{"compound": "MgGa2Te4", "space_group": "I-42m", "method": "r2SCAN meta-GGA", "r2SCAN band gap without spin-orbit coupling [eV]": 0.99}
{"compound": "Ca4AsPO", "space_group": "I4mm", "method": "r2SCAN meta-GGA", "r2SCAN band gap without spin-orbit coupling [eV]": 1.63}
{"compound": "C13H15F5OZn", "space_group": "P-1", "method": "r2SCAN meta-GGA", "r2SCAN band gap without spin-orbit coupling [eV]": 4.57}
{"compound": "Zr2Ir2BiSb", "space_group": "Pm", "method": "r2SCAN meta-GGA", "r2SCAN band gap without spin-orbit coupling [eV]": 1.22}
{"compound": "K2LiPS4", "space_group": "Fddd", "method": "r2SCAN meta-GGA", "r2SCAN band gap without spin-orbit coupling [eV]": 2.88}
{"compound": "C16H12N8S2", "space_group": "P-1", "method": "r2SCAN meta-GGA", "r2SCAN band gap without spin-orbit coupling [eV]": 2.11}
{"compound": "CaPb2SnCl8", "space_group": "P2/m", "method": "r2SCAN meta-GGA", "r2SCAN band gap without spin-orbit coupling [eV]": 3.23}
{"compound": "K4HI2Cl", "space_group": "P2/m", "method": "r2SCAN meta-GGA", "r2SCAN band gap without spin-orbit coupling [eV]": 4.27}
{"compound": "Bi14MoO24", "space_group": "P1", "method": "r2SCAN meta-GGA", "r2SCAN band gap without spin-orbit coupling [eV]": 3.15}
{"compound": "SrY2S4", "space_group": "Fd-3m", "measured": "SrY2S4 (orthorhombic, Pnma): band gap = 3.1 eV", "method": "r2SCAN meta-GGA", "r2SCAN band gap without spin-orbit coupling [eV]": 2.89}
{"compound": "PON9", "space_group": "P21/c", "method": "r2SCAN meta-GGA", "r2SCAN band gap without spin-orbit coupling [eV]": 4.38}
{"compound": "Rb3NpO4(OH)2·H2O", "space_group": "P21/c", "method": "r2SCAN meta-GGA", "r2SCAN band gap without spin-orbit coupling [eV]": 1.76}
{"compound": "Ca4TcN5", "space_group": "I4", "method": "r2SCAN meta-GGA", "r2SCAN band gap without spin-orbit coupling [eV]": 1.31}
{"compound": "BaY2Te4", "space_group": "Pnma", "method": "r2SCAN meta-GGA", "r2SCAN band gap without spin-orbit coupling [eV]": 1.11}
{"compound": "Na3In(PO4)2", "space_group": "C2/m", "method": "r2SCAN meta-GGA", "r2SCAN band gap without spin-orbit coupling [eV]": 4.24}
{"compound": "C12H20O2", "space_group": "P21", "method": "r2SCAN meta-GGA", "r2SCAN band gap without spin-orbit coupling [eV]": 4.84}
{"compound": "Ba3Al3As5", "space_group": "R-3c", "method": "r2SCAN meta-GGA", "r2SCAN band gap without spin-orbit coupling [eV]": 1.66}
{"compound": "SrNiF6", "space_group": "R-3m", "method": "r2SCAN meta-GGA", "r2SCAN band gap without spin-orbit coupling [eV]": 2.10}
{"compound": "AgXeF9", "space_group": "I4/m", "method": "r2SCAN meta-GGA", "r2SCAN band gap without spin-orbit coupling [eV]": 1.99}
{"compound": "InS", "space_group": "I4/mmm", "measured": "InS (orthorhombic, Pnnm): band gap = 2.07 eV (4.2 K)", "method": "r2SCAN meta-GGA", "r2SCAN band gap without spin-orbit coupling [eV]": 0.30}
{"compound": "CaZr(PO4)2", "space_group": "Pnma", "method": "r2SCAN meta-GGA", "r2SCAN band gap without spin-orbit coupling [eV]": 5.09}
{"compound": "NbSbF10", "space_group": "P-1", "method": "r2SCAN meta-GGA", "r2SCAN band gap without spin-orbit coupling [eV]": 5.46}
{"compound": "Cs5I4Cl", "space_group": "Immm", "method": "r2SCAN meta-GGA", "r2SCAN band gap without spin-orbit coupling [eV]": 4.54}
{"compound": "Li3TaO4", "space_group": "P2/c", "measured": "Li3TaO4 (alloy, Fm-3m): band gap = 4.65 eV", "method": "r2SCAN meta-GGA", "r2SCAN band gap without spin-orbit coupling [eV]": 5.13}